Simulation summary

| crystal | symmetry | measured | functional | result |
|---|---|---|---|---|
| orthorhombic CsSnF3 | Pmmn | CsSnF3 (P21/c): volume = 22.72 Å³/atom (296 K, diffraction) | rev-vdW-DF2 | volume 24.5 Å³ per atom |
| Sr2Mg17 | R-3m | - | DFT-r2SCAN | net magnetic moment 0.00 μB per atom |
| monoclinic RbBaNbSe4 | P21/m | - | DFT-PBE | formation energy -1.32 eV per atom |
| rhombohedral Na3Cu3As2 | R-3m | - | DFT-PBE | net magnetic moment 0.00 μB per atom |
| tetragonal Fe3RhN | P4/mmm | Fe3RhN (Pm-3m): saturation moment per atom = 1.66 μB (powder, saturation magnetisation) | DFT-r2SCAN | net magnetic moment 2.16 μB per atom |
| B1 HoSe | - | - | DFT-r2SCAN | bulk modulus 91 GPa |
| rhombohedral MnFe2HfO6 | R3 | - | r2SCAN+U | largest atomic moment 4.16 μB; magnetisation 0.53 T; lead of parallel spins over the best other order -158.1 meV per magnetic atom |
| defect chalcopyrite HgAl2Se4 | - | volume = 24.99 Å³/atom (diffraction) | HSEsol | volume 25.1 Å³ per atom |